At the PBEsol level, tetragonal Fe5Al4Si (P4/mmm) shows a lattice parameter a of 2.813 angstrom, a lattice parameter c of 14.17 angstrom, a density ρ of 6.148 g/cm³ and an average nearest-neighbor distance of 2.429 angstrom.

According to AM05, fcc Cu (under uniaxial strain of -2% in the [001] direction) has a basal-plane ρλ of 6.475 10⁻¹⁶ Ω m², a bulk resistivity × MFP, c direction of 6.571 10⁻¹⁶ Ω m², a strain energy per atom of 0.751 meV atom⁻¹ and a uniaxial tensile stress (negative in compression) of -1.180 GPa.

At the optB88-vdW level, rhombohedral CaIrGaMg (R3m) shows an average DOS within approximately ±0.2 eV of the Fermi level of 0.655 states/eV per atom and an average Fermi velocity of 3.998 10⁵ m/s.

According to HSE12s, Cu3Au-type MnPt3 ((111) biaxial strain, ε = +2%) has a lowest zone-center optical phonon frequency (negative if imaginary) of 109.5 1/cm.

According to r2SCAN, Be2Zn2SeS3 (Cm) has a conduction-band effective mass of 0.40 m_e.

According to PBEsol, tetragonal CsRb3S2 (P-4m2) has an atomic volume of 39.1 A^3/atom.

At the HSE06 level, tetragonal HgZnSe2 (P-4m2) (P = 6 GPa) shows a calculated E_g of 1.13 eV.

According to HSE06, tetragonal ZnPbP2 (I-42d) ((001) biaxial strain, ε = +1%) has an atomic volume of 24.2 A^3/atom.

According to MACE-MPA-0 (machine-learned potential), orthorhombic CoPdAgIn (Pmmm) (remark: without LO-TO splitting) has a highest-frequency Γ mode without LO–TO splitting of 175 1/cm.

According to LDA, NbMoCo6 (P4/mmm) has an average DOS within approximately ±0.2 eV of the Fermi level of 1.178 states/eV per atom, a spin polarization ratio near the Fermi energy of -12.00 % and a largest atomic spin magnetic moment of 0.853 μB.

At the PBEsol level, hexagonal LaPtTe (P-6m2) shows a B_0 of 97 GPa.

According to PBEsol, BiTeS (P1) (remark: doubtful: the cell and its end members may not have kept one structure) has an enthalpy of mixing ΔH_mix from the P-1 end members BiS2 and BiTe2 of 26.13 meV atom⁻¹.

At the PET-OMat-S (machine-learned potential) level, argutite (GeO2) (under uniaxial strain of +1% in the [110] direction) shows a strain energy per atom of 1.040 meV atom⁻¹ and a uniaxial tensile stress (negative in compression) of 3.384 GPa.

According to r2SCAN, AlBAs2 (P-4m2) (+1.5% biaxial strain in the (001) plane, other dimensions held) (remark: without LO-TO splitting) has a highest-frequency Γ mode without LO–TO splitting of 612 1/cm.

At the PBEsol level, tetragonal HfTiMoAg (P4mm) shows a lowest zone-center optical phonon frequency (negative if imaginary) of 98.39 1/cm.

At the PBEsol+DMFT level, trigonal Hf2TiS2Se4 (P3m1) ((0001) biaxial strain, ε = -4.5%) shows a maximum dynamically screened moment of a d shell in the paramagnetic state of 0.000 μB, a maximum short-time (τ = 0) d-shell moment of 1.480 μB and a mass enhancement m*/m of 1.060.

According to LDA+SOC, cubic Fr2KYCl6 (Fm-3m) has an atomic volume of 32.0 A^3/atom.

At the r2SCAN level, SnSi7 (P-4m2) (+1.2% biaxial strain in the (001) plane) shows an atomic volume of 22.0 A^3/atom.

According to PBEsol, θ-Al2O3 ((001) biaxial strain, ε = +2%) has an atomic volume of 9.7 A^3/atom. Experiment gives unstrained Al2O3 (C2/m) a volume of 9.37 Å³/atom (diffraction).

According to r2SCAN, monoclinic ZrO2 (C2/m) has an atomic volume of 14.9 A^3/atom. Measurements on ZrO2 (P21/c) find a volume of 11.74 Å³/atom (diffraction).

According to r²SCAN-L, hexagonal TiHf2B6 (P6/mmm) (in the ScHf2B6 lattice) has an average DOS within approximately ±0.2 eV of the Fermi level of 0.121 states/eV per atom.

According to PBEsol, rhombohedral Cd4SSeTe2 (R3m) (ε_biax = +1% in the (0001) plane, all other strains zero) has a strain energy per atom of 1.952 meV atom⁻¹ and an average in-plane normal stress (+ tensile, − compressive) of 1.018 GPa.

According to MACE-MPA-0 (machine-learned potential), hexagonal LaPt3Cu2 (P6/mmm) has a formation energy from the elements of -0.69 eV atom⁻¹.

According to MACE-MPA-0 (machine-learned potential), FeIr2Cd3 (P4/mmm) (remark: not the ground state) has an atomic volume of 16.8 A^3/atom.